Formula, Space group, Case, Method, Remark, Result, expt.
PtS, "Fm-3m, #225", -, SevenNet-l3i5 (machine-learned potential), -, volume 16.6 Å³ per atom, PtS (P42/mmc): volume = 18.36 Å³/atom (diffraction)
Hf2NbWC4, C2/m, "(010) surface, 7.9 Å film", r²SCAN+SOC, -, work function 3.54 eV, -
Hg₂ZnSTe₂ (11-20) surface, "P3m1, #156", 8.7 Å film, HSE06, -, electron affinity 4.05 eV, -
α-Ge₃N₄, -, "Cr(Ge) center (site 2 of 2), 1 in 12", PBEsol+DMFT, -, largest lasting moment of a d shell in the paramagnet 1.932 μB; largest instantaneous moment of a d shell 2.344 μB, -
LiInI4O12, -, "Sn substituting for I (site 2 of 2) in a sheet, 1 in 8", LDA, doubtful, electron affinity 6.89 eV, -
CaSb₃, "C2/m, #12", "neutral Ca(Sb) center (3-fold site), 32-atom cell, Sb-rich", r²SCAN+D3(BJ)-ATM, doubtful: it includes the strain energy of another functional's geometry, formation energy 1.04 eV, -
Zr₂CrN₃ (010) surface, "Immm, #71", 9.0 Å film, r²SCAN, -, density of states within about 0.2 eV of the Fermi level 0.281 states/eV per atom; spin polarisation near the Fermi level -10.51 %; largest spin moment on one atom 3.112 μB, -
GaAl₄P₂Sb₃ (010) surface, "Cm, #8", 6.2 Å film, PBEsol, -, ionization energy 5.13 eV, -
W₃MoSe₂Te₆, "P-6m2, #187", "neutral V(Te) center (site 1 of 3), 36-atom cell", r²SCAN+rVV10, -, mean outward shift of the defect site's first shell of neighbours -0.222 Å; largest shift of a host atom 0.259 Å, -
As3Se2, R-3m, -, r²SCAN+D3(BJ), -, lattice constant a 3.662 Å; lattice constant c 28.80 Å, -
Cu₂SnS₃ (010) surface, "Imm2, #44", 17.1 Å film, LDA, doubtful: it includes the strain energy of another functional's geometry, surface energy 0.47 J/m², -
GaTaO4, Pbcn, "(010) surface, 5.8 Å film", HISS, -, electron affinity 2.99 eV, -